First-principles data

Within GFN1-xTB (tight binding), a sheet of WSeS is found to have a directionally averaged hole effective mass (harmonic mean) of 0.770 m_0.
Al₆TaTi (space group Cmmm) was studied in PET-OMAD-S (machine-learned potential), where its bulk modulus B equals 113 GPa.
Within HSE06@PBE, cubic AlLaO₃ (-2% uniaxial strain along [001]) is found to have a calculated minimum vertical band gap of 5.143 eV. Experimentally, unstrained AlLaO3 (R-3c) has a band gap of 5.6 eV (single crystal, optical measurement).
Ta4Mo2RuCo (space group R-3m) (+1% biaxial strain in the (0001) plane) was studied in MACE-MPA-0 (machine-learned potential), where its strain energy per atom equals 4.155 meV/atom and its half-trace of the in-plane stress tensor (compression negative) equals 4.129 GPa.
Within HSEsol, Ba2HgZnO4 (space group P4/mmm) (+1% biaxial strain in the (001) plane) is found to have a calculated minimum vertical band gap of 2.402 eV.
Within HSE06@PBE, Al₂LiNaSe₄ (space group C222₁) is found to have a calculated bandgap energy of 3.54 eV.
Within PBE, CoSiTi (space group P6̄2m) (-2% uniaxial strain along [1-100]) is found to have an a-axis lattice constant of 5.940 angstrom, a cell length c of 3.740 angstrom, a crystal density of 5.812 g/cm^3, an average nearest-neighbor distance of 2.396 angstrom, a shortest Ti–X distance (X in the first shell) of 2.561 angstrom and a maximum distance from Ti to its first-shell neighbors of 3.091 angstrom.
Sb2SSeTe (space group R3m) was studied in PET-MAD-S 1.6+D3(BJ) (machine-learned potential), where its lowest zone-centre optic mode frequency (negative when imaginary) equals 46.41 cm⁻¹.
Within PET-MAD-S 1.6+D3(BJ) (machine-learned potential), Cs₂F₆Pd (space group Fm3̄m) is found to have a volume of 19.8 Å3/atom. Experimentally, Cs2F6Pd (Fm-3m) has a volume of 20.25 Å³/atom (diffraction).
ordered MgS₀.₈₇₅Se₀.₁₂₅ (space group P3m1) (-0.5% uniaxial strain along [0001]) was studied in HSE06@PBE, where its calculated minimum vertical band gap equals 3.759 eV.
Within PBEsol, AlO₄Ta (space group C2/c) is found to have a volume of 9.4 Å3/atom. Experimentally, AlO4Ta (C2/m) has a volume of 11.73 Å³/atom (diffraction).
orthorhombic GeNi₂ was studied in PBE, where its formation energy from the elements equals -0.31 eV per atom. Measurements on GeNi2 (Pnma) find a formation enthalpy of -110.1 kJ/mol.
Within LDA, Al₂As₃Ga (space group Cmcm) is found to have a D(E) averaged from about 0.4 eV below to about 0.4 eV above EF of 0.389 states/eV per atom.
C₅GeSi₆ (space group Cm) (+1.5% shear strain between [100] and [010]) was studied in PET-OMAD-S (machine-learned potential), where its strain energy per atom equals 0.819 meV/atom and its shear component of the stress tensor equals 1.480 GPa.
Within PET-OMAD-S (machine-learned potential), ordered AlP₀.₇₅As₀.₂₅ (space group Amm2) is found to have a volume of 21.0 Å3/atom.
GaLiS₂ (space group P3m1) was studied in HSE03, where its calculated bandgap energy equals 1.49 eV. In the lab, GaLiS2 (orthorhombic Pna21) shows a band gap of 4.15 eV (single crystal, optical absorption).
WC-type NNb (space group P6̄m2) (-2.4% biaxial strain in the (0001) plane) was studied in MACE-MPA-0 (machine-learned potential), where its lowest zone-centre optic mode frequency (negative when imaginary) equals 538.2 cm⁻¹.
Within MACE-MPA-0 (machine-learned potential), wurtzite BeS is found to have a polycrystalline shear modulus in the Voigt-Reuss-Hill approximation of 55.14 GPa, an E_VRH of 142.4 GPa, an elastic modulus C11 of 194.2 GPa, an elastic modulus C12 of 80.82 GPa, an elastic modulus C13 of 62.58 GPa and an elastic modulus C33 of 221.6 GPa.
F₆MnPb (space group P4/mmm) was studied in PBE, where its D(E) averaged from about 0.2 eV below to about 0.2 eV above EF equals 0.171 states/eV per atom, its electron spin polarization in an energy window around EF equals 39.28 % and its maximum spin magnetic moment on a single atom equals 3.582 Bohr magnetons.
Within WC, BFe (space group Pnma) (-4.5% uniaxial strain along [100]) is found to have a magnetization M of 0.53 μB/atom. In experiments on unstrained BFe (Pnma), the saturation moment per atom is 0.549 μB (powder, magnetometry).
Within LDA, Ba₂BiNbO₆ (space group P4/mmm) (on the lattice of Sr2BiNbO6) is found to have a D(E) averaged from about 0.2 eV below to about 0.2 eV above EF of 0.116 states/eV per atom.
AgNi (space group P4/mmm) (+1.2% uniaxial strain along [001]) was studied in EAM (force field), where its volume equals 14.6 Å3/atom.
Within PET-OMat-S (machine-learned potential), AlO₃Sc (space group R3c) is found to have an elastic modulus C44 of 96.68 GPa, a Hill-averaged Poisson ratio of 0.269, a speed of sound (longitudinal, polycrystalline) of 8.808 km s⁻¹, a transverse elastic wave velocity in the polycrystal of 4.951 km s⁻¹ and a θD from elastic constants of 760.4 K. As measured, AlO3Sc (perovskite, Pnma) has a longitudinal speed of sound of 10.08 km/s (isotropic aggregate value) and a transverse speed of sound of 5.72 km/s (isotropic aggregate).
A nanosheet of Bi₂S₃ was studied in PBE, where its EA equals 5.37 eV.